Calculated properties

formula & space group & system & functional & volume per atom [Å³ per atom] & measured \\
\hline
beta-brass (CuZn) & Pm-3m & at 8 GPa & MACE-MPA-0 (machine-learned potential) & 12.2 & CuZn (Pm-3m) at ambient pressure: volume 12.77 Å³/atom (diffraction) \\
B1 In1 N2 & P-4m2, tetragonal & biaxially strained by +1% in the (001) plane & PET-OMAD-S (machine-learned potential) & 10.1 & - \\
ScCuAs2 & P4/nmm & - & PET-OMAD-S (machine-learned potential) & 16.4 & - \\
TiP-type ZrAs & P6$_3$/mmc, hexagonal & biaxially strained by +1.2% in the (0001) plane & MACE-MPA-0 (machine-learned potential) & 20.8 & unstrained ZrAs (P63/mmc): volume 20.16 Å³/atom (diffraction) \\
Ca1 Mg2 Sb2 & P-3m1, trigonal & - & DFT-LDA & 27.2 & volume 28.51 Å³/atom (diffraction) \\
rock-salt HfC & Fm-3m, cubic & -1.5% [001] uniaxial strain & GGA-PBE & 12.4 & - \\
rutile SnO2 & P42/mnm & -0.5% uniaxial strain along [001] & PET-MAD-S 1.6 (machine-learned potential) & 12.1 & unstrained SnO2 (P42/mnm): volume 11.92 Å³/atom (diffraction) \\
ordered In$_{0.5}$Al$_{0.5}$P & P-4m2, tetragonal & - & PET-MAD-S 1.6 (machine-learned potential) & 23.0 & - \\
Zn2SO & P-4m2 & - & r²SCAN & 15.3 & - \\
ordered AlP$_{0.5}$As$_{0.5}$ & P3m1, trigonal & biaxially strained by +2.4% in the (0001) plane & PET-MAD-S 1.6 (machine-learned potential) & 22.6 & - \\
Ti$_2$InC MAX phase & - & at p = 7.5 GPa & GGA-PBEsol & 14.0 & - \\
As1 I1 Sr2 & R-3m, rhombohedral & - & GGA-PBEsol & 34.8 & - \\
rock-salt LuS & Fm-3m & - & r²SCAN & 19.3 & volume 19.21 Å³/atom (diffraction) \\
zinc-blende SnC & - & - & PET-MAD-S 1.6+D3(BJ) (machine-learned potential) & 15.9 & - \\
Rh1 Ru1 & P-3m1, trigonal & - & GGA-PBEsol & 13.4 & - \\
rock-salt NaCl & Fm-3m & at 2 GPa & GGA-PBE & 21.5 & NaCl (Fm-3m) at ambient pressure: volume 22.42 Å³/atom (295 K, diffraction) \\
Ba2SO & P4/mmm & - & PET-OMAD-S (machine-learned potential) & 27.2 & - \\
zinc-blende AlAs & F-43m, cubic & +1.5% [111] uniaxial strain & GGA-PBEsol & 23.1 & unstrained AlAs (F-43m): volume 22.67 Å³/atom (diffraction) \\
ordered Sn$_{0.625}$Si$_{0.375}$ & P-43m, cubic & - & GGA-PBEsol & 28.8 & - \\
rock-salt YSe & - & - & r²SCAN & 23.9 & volume 23.19 Å³/atom (diffraction) \\
Al1 In2 N4 Sc1 & R3m, rhombohedral & - & PET-OMat-S+D3(BJ) (machine-learned potential) & 11.2 & - \\
Ba2 H1 N1 & R-3m, rhombohedral & biaxially strained by -0.5% in the (0001) plane & PET-OMat-S (machine-learned potential) & 24.6 & unstrained Ba2 H1 N1 (R-3m): volume 23.97 Å³/atom (293 K, diffraction) \\
CaCN2 & R-3m & at 6 GPa & r²SCAN & 13.5 & CaCN2 (R-3m) at ambient pressure: volume 14.54 Å³/atom (diffraction) \\
6H-SiC & P63mc & - & PBE+D3(BJ) & 10.3 & volume 10.36 Å³/atom (6-layer polytype, diffraction) \\
rock-salt SnS & Fm-3m & - & r²SCAN & 24.5 & volume 24.39 Å³/atom (diffraction) \\
cubic diamond (C) & - & at p = 12 GPa & SCC-DFTB (tight binding) & 5.5 & C (Fd-3m) at ambient pressure: volume 5.67 Å³/atom (303 K, diffraction) \\
HfNiSi & F-43m & at 8 GPa & GGA-PBEsol & 14.9 & - \\
Nb2VCN2 & P-6m2 & - & r²SCAN & 10.3 & - \\
F1 La1 S1 & P4/nmm, tetragonal & - & PET-OMat-S+D3(BJ) (machine-learned potential) & 18.7 & volume 19.09 Å³/atom (diffraction) \\
As1 B2 N1 & P-4m2, tetragonal & biaxially strained by +2% in the (100) plane & GGA-PBEsol & 9.8 & - \\
W2Al3 & I4/mmm & - & DFT-LDA & 15.0 & - \\
fluorite CdF$_2$ & Fm-3m, cubic & - & GGA-PBEsol & 13.1 & volume 13.03 Å³/atom (diffraction) \\